formula	space group	case	method	result	lab value
Ti2NbCu3	#38	-	GGA-PBEsol	ΔE_f 0.09 eV/atom	-
InGaAlSb3	#8	+1.5% [001] uniaxial strain	evGW0@r2SCAN	calculated direct band gap 1.123 eV	-
LaSc3Co4Ge2Si2	#107	(001)-plane biaxial strain: -1%	SevenNet-0 (machine-learned potential)	elastic strain energy 1.307 meV per atom; average in-plane stress (σ_xx + σ_yy)/2 (tensile > 0) -1.201 GPa	-
Ni3Si4	#12	(010)-plane biaxial strain: +2.4%	GGA-PBEsol	mean atomic volume 12.7 Å3/atom	-
Ti5Ir	#12	-	GGA-PBEsol	ΔE_f -0.35 eV/atom	-
Co2Pt4Ni3	#12	-	GGA-PBEsol	mean atomic volume 12.7 Å3/atom	-
Ta4AuC2P	#187	-	PET-MAD-S 1.6 (machine-learned potential)	ΔE_f -0.68 eV/atom	-
C10H6Se2	#2	at 1 GPa	TPSSh	calculated E_g 2.83 eV	-
SnAg3Au3In5	P3m1	-	N12	ΔE_f -0.03 eV/atom	-
Hf3TiBi2As2	P-6m2	-	HSE06 hybrid DFT	average DOS within approximately ±0.4 eV of the Fermi level 0.278 states/eV per atom	-
strontium stannate	#74	+2.4% [010] uniaxial strain	PBEsol+D3(BJ)	mean atomic volume 13.5 Å3/atom	unstrained SrSnO3 (Pnma): volume 13.13 Å³/atom (diffraction)
Cr2Rh5Pt	#139	-	PET-OMat-S (machine-learned potential)	mean atomic volume 13.8 Å3/atom	-
hafnium oxide	#225	lattice parameters set to NpO2 values	rVV10+U	Poisson's ratio from the Hill-averaged bulk and shear moduli 0.288	unstrained HfO2 (phase not stated): Poisson's ratio 0.2
Tl2GeBr3Cl2I	#8	-	GGA-PBEsol	mean atomic volume 29.4 Å3/atom	-
BaAu2	P6/mmm	-	HSE06 hybrid DFT	average DOS within approximately ±0.2 eV of the Fermi level 0.277 states/eV per atom; shear modulus (VRH average) 17.77 GPa; VRH-averaged elastic modulus E 47.16 GPa; elastic tensor component C11 86.36 GPa; elastic tensor component C12 56.09 GPa; elastic tensor component C13 28.00 GPa	-
RbKS5	#8	-	MACE-MPA-0 (machine-learned potential)	shear modulus (VRH average) 3.55 GPa; VRH-averaged elastic modulus E 9.39 GPa; Poisson's ratio from the Hill-averaged bulk and shear moduli 0.322; polycrystalline longitudinal sound velocity 2.587 km s⁻¹; v_t (polycrystal) 1.325 km s⁻¹; Debye temperature Θ_D from the average sound velocity 137.2 K	-
Ba2PdHg3Ga4	#115	lattice parameters set to Ba2PdAu3Ga4 values	GGA-PBEsol	average DOS within approximately ±0.2 eV of the Fermi level 0.466 states/eV per atom	-
Cu5Zn4In	#123	-	r2SCAN meta-GGA	cell parameter a 3.018 Å; unit-cell parameter c 14.57 Å; theoretical density 8.683 g/cm^3; ⟨d_NN⟩ 2.558 Å; minimum distance from In to its nearest neighbors 2.786 Å; longest In–X distance (X = first-shell neighbor) 3.147 Å	-
TiNb3S4Se4	P3m1	-	optB88-vdW+SOC	total magnetic moment per atom 0.04 μB/atom	-
MgY2Se4	#5	-	HSE06 hybrid DFT	calculated E_g 3.22 eV	-
Cd2WVN4	#187	-	MS-B86bl	mean atomic volume 11.3 Å3/atom	-
ordered Hf0.25Zr0.25Ti1.5Mn	#139	at 15 GPa	HSE06 hybrid DFT	mean atomic volume 14.1 Å3/atom	-
Fe4As3PSe4	#1	P1 ordered phase, 40% dissimilar pairs	r2SCAN meta-GGA	ΔE_f -0.22 eV/atom	-
Na2H4ScO4Cl	#129	lattice parameters set to Na2H4AlO4Cl values	GW (G₀W₀@r2SCAN)	calculated E_g 7.38 eV	-